Computed values

When Cs2ReCl6 [No. 225] is calculated with r²SCAN, the a is 10.35 Å. Experiment gives it a = 10.258 Å (290 K, powder X-ray diffraction).
We ran GGA-PBEsol on a hafnium-on-zirconium substitution in Zr2CN [No. 166] (1-in-14 replacement) and found that its a is 3.260 Å, its length of lattice vector c is 15.98 Å, its average distance from the impurity site to the 6 nearest atoms is 2.285 Å and its volume change per atom is -0.292 %.